First-principles data

BaMgHg2Al2 (P-3m1) by r²SCAN+SOC → formation energy -0.4 eV/atom
B2 rhodium aluminide (#221) by rVV10 → formation energy -1.0 eV/atom; vs measured: formation enthalpy = -212.7 kJ/mol, or -1.102 eV/atom (powder, direct synthesis calorimetry)
tetragonal Mg₂CuAlSe₄ (#121) by PET-OMAD-S (machine-learned potential) → formation energy -0.9 eV/atom
tetragonal W₂Ti₂Ge₃Si₅ (#99) by DFT (r2SCAN) → formation energy -0.2 eV/atom
Hg3STe2 (Cmc21) by SG4 → formation energy -0.1 eV/atom
rhombohedral Cd₂Zn₃Se₄Te (#160) by DFT-PBEsol → formation energy -0.5 eV/atom
rhombohedral InGa₂AlP₄ (#160) by DFT (r2SCAN) → formation energy -0.5 eV/atom
NbVB8 (C2/m) by GAM → formation energy -0.1 eV/atom
hexagonal KCaYF₆ (#174) by DFT-PBEsol → formation energy -3.8 eV/atom
orthorhombic Sc₂HfN₂ (#71) by DFT-PBEsol → formation energy -1.6 eV/atom
tetragonal Mg₂SnGeP₄ (#82) by optB88-vdW (remark: doubtful: it includes the strain energy of another functional's geometry) → formation energy -0.3 eV/atom
orthorhombic TaNb₅As₂P₄ (#44) by r²SCAN+SOC → formation energy -1.0 eV/atom
tetragonal SrCaTi₂N₄ (#99) by DFT (r2SCAN) → formation energy -1.7 eV/atom
rhombohedral InGa₂BN₄ (#160) by SevenNet-l3i5 (machine-learned potential) → formation energy -0.2 eV/atom
tetragonal Li₂RbPSe₄ (#121) by DFT (r2SCAN) → formation energy -1.0 eV/atom
trigonal Al₄SeS₃Cl₄ (#156) by rVV10 → formation energy -1.4 eV/atom
orthorhombic Pb₃MgSeTe₃ (#38) by hybrid DFT (HSE06) → formation energy -0.6 eV/atom
hexagonal Mo₃N (#182) by r²SCAN+SOC → formation energy -0.2 eV/atom
tetragonal TaPO₅ (#129) by DFT-PBEsol → formation energy -2.6 eV/atom
orthorhombic Cs₄Ag₂PAs (#38) by optB88-vdW → formation energy -0.5 eV/atom
cubic MoCo₃ (#221) by LAK (remark: doubtful) → formation energy 0.3 eV/atom; vs measured: MoCo3 (P63/mmc): formation enthalpy = -21.2 kJ/mol, or -0.05493 eV/atom (298 K, solid-electrolyte emf data)
tetragonal AuAlS₂ (#122) by PBEsol+D3 → formation energy -0.7 eV/atom
triclinic Mg₄Zn₄Se₃S₅ (#1) by DFT-PBEsol → formation energy -1.0 eV/atom
tetragonal TiCuAl (#129) by MACE-MPA-0 (machine-learned potential) → formation energy -0.3 eV/atom
trigonal NbReS₃Se (#156) by rVV10 → formation energy -0.7 eV/atom
YGaN2 (R3m) by r²SCAN+SOC (remark: doubtful: it includes the strain energy of another functional's geometry) → formation energy -1.0 eV/atom
tetragonal Ti₄WRu₃ (#139) by DFT (r2SCAN) → formation energy -0.6 eV/atom
hexagonal KNbS₂ (#187) by RPA@r²SCAN → formation energy -1.4 eV/atom
tetragonal CaPdRhP₂ (#119) by DFT-PBEsol → formation energy -0.9 eV/atom
rhombohedral GaSb (gallium antimonide) (#166) by vdW-DF-C09 → formation energy 0.0 eV/atom; vs measured: GaSb (F-43m): formation enthalpy = -41.9 kJ/mol
tetragonal Ti₅Ir₄Al (#123) by DFT (r2SCAN) → formation energy -0.8 eV/atom
tetragonal Zr₄AuZn₃ (#123) by PET-OMat-S (machine-learned potential) → formation energy -0.3 eV/atom